{"formula": "B2AsSb", "sg": "R3m", "case": "+1.5% uniaxial strain along [0001], other dimensions held", "xc": "mBJ", "mean electron effective mass [electron masses]": 0.32}
{"formula": "zinc-blende AlAs", "sg": "F-43m", "xc": "r²SCAN", "mean electron effective mass [electron masses]": 0.31, "measured": "electron mass 0.71 m_e (low temperature)"}
{"formula": "Ga2AlP3", "sg": "P3m1", "xc": "GGA-PBE", "remark": "doubtful", "mean electron effective mass [electron masses]": 0.39}
{"formula": "C2HfSi", "sg": "R3m, #160", "case": "+2% uniaxial strain along [0001]", "xc": "rSCAN", "mean electron effective mass [electron masses]": 0.62}
{"formula": "zincblende beryllium selenide", "case": "-2.25% biaxial strain in the (001) plane, other dimensions held", "xc": "rSCAN", "mean electron effective mass [electron masses]": 0.34}
{"formula": "KPZn", "sg": "P-6m2, #187", "case": "on the lattice of KZnAs", "xc": "WC", "mean electron effective mass [electron masses]": 0.08}
{"formula": "tetragonal rutile tin dioxide", "xc": "revPBE+D3", "remark": "doubtful: the gap is so narrow that the bands may be inverted", "mean electron effective mass [electron masses]": 0.13, "measured": "electron mass 0.3 m_e (density-of-states)"}
{"formula": "Al3P2Sb", "sg": "I-4m2, #119", "case": "-0.8% biaxial strain in the (001) plane", "xc": "PBE+D3", "mean electron effective mass [electron masses]": 0.35}
{"formula": "beta-SrCN2", "sg": "R-3m", "xc": "GGA-PBEsol", "mean electron effective mass [electron masses]": 0.58}
{"formula": "rocksalt strontium sulfide", "case": "-1.5% biaxial strain in the (001) plane", "xc": "PBE+D3(BJ)", "remark": "doubtful", "mean electron effective mass [electron masses]": 0.41}
{"formula": "BiCsSe2", "sg": "R-3m, #166", "case": "on the lattice of TlBiSe2", "xc": "DFT-LDA", "mean electron effective mass [electron masses]": 0.15}
{"formula": "tetragonal magnesium fluoride", "case": "+2% uniaxial strain along [001], other dimensions held", "xc": "GGA-PBEsol", "mean electron effective mass [electron masses]": 0.52}
{"formula": "Al2NP", "sg": "Pmc21, #26", "xc": "WC", "mean electron effective mass [electron masses]": 0.24}
{"formula": "germanium disulfide", "sg": "I-42d, #122", "case": "on the lattice of GeSe2", "xc": "GGA-PBE", "mean electron effective mass [electron masses]": 0.74}
{"formula": "Al3AsSb2", "sg": "P3m1", "case": "-3% uniaxial strain along [0001]", "xc": "GGA-PBEsol", "mean electron effective mass [electron masses]": 0.11}
{"formula": "CuO2Rh", "sg": "R-3m, #166", "case": "on the lattice of CuAlO2", "xc": "r²SCAN", "mean electron effective mass [electron masses]": 0.52}
{"formula": "BGaInP3", "sg": "P3m1, #156", "xc": "GGA-PBEsol", "remark": "doubtful: the gap is so narrow that the bands may be inverted", "mean electron effective mass [electron masses]": 0.14}
{"formula": "beta-cristobalite-type germanium dioxide", "sg": "I-42d, #122", "xc": "DFT-LDA", "mean electron effective mass [electron masses]": 0.47}
{"formula": "rocksalt lithium chloride", "xc": "r2SCAN+D3(BJ)", "mean electron effective mass [electron masses]": 0.47}
{"formula": "wurtzite ZnS", "sg": "P63mc", "case": "-3% uniaxial strain along [0001], other dimensions held", "xc": "GGA-PBE", "mean electron effective mass [electron masses]": 0.18, "measured": "unstrained ZnS (P63mc): electron mass 0.28 m_e (experimental value quoted from Madelung's 1992 compilation)"}
{"formula": "O4SiSn", "sg": "I-4, #82", "xc": "GLLB-SC", "mean electron effective mass [electron masses]": 0.67}
{"formula": "TiSnS4", "sg": "I-4", "xc": "GLLB-SC", "mean electron effective mass [electron masses]": 0.65}
{"formula": "zincblende cadmium telluride", "sg": "F-43m, #216", "xc": "PBE+SOC", "mean electron effective mass [electron masses]": 0.05, "measured": "electron mass 0.11 m_e (density-of-states)"}
{"formula": "Al2AsP", "sg": "P3m1, #156", "case": "+1.2% biaxial strain in the (11-20) plane", "xc": "r²SCAN", "remark": "doubtful", "mean electron effective mass [electron masses]": 0.33}
{"formula": "antifluorite lithium sulfide", "case": "+1.2% biaxial strain in the (111) plane", "xc": "GLLB-SC", "mean electron effective mass [electron masses]": 0.43}
{"formula": "fluorite-type strontium fluoride", "xc": "r²SCAN", "mean electron effective mass [electron masses]": 0.53}
{"formula": "CsO", "sg": "P63/mmc", "xc": "GLLB-SC", "mean electron effective mass [electron masses]": 1.59}
{"formula": "cubic potassium bismuthide", "sg": "Fm-3m, #225", "xc": "PBEsol+D3(BJ)", "remark": "doubtful: the gap is so narrow that the bands may be inverted", "mean electron effective mass [electron masses]": 0.04}
{"formula": "scheelite-type BaMoO4", "sg": "I41/a", "case": "at 12 GPa", "xc": "GGA-PBEsol", "mean electron effective mass [electron masses]": 1.81}
{"formula": "cristobalite-type boron arsenate", "sg": "I-4, #82", "case": "at 2.5 GPa", "xc": "mBJ", "mean electron effective mass [electron masses]": 0.93}
{"formula": "Mg2Sb2Sr", "sg": "P-3m1, #164", "xc": "GGA-PBEsol", "mean electron effective mass [electron masses]": 0.29}
{"formula": "indium(I) bromide", "sg": "Cmcm, #63", "case": "on the lattice of InI", "xc": "DFT-LDA", "mean electron effective mass [electron masses]": 0.25}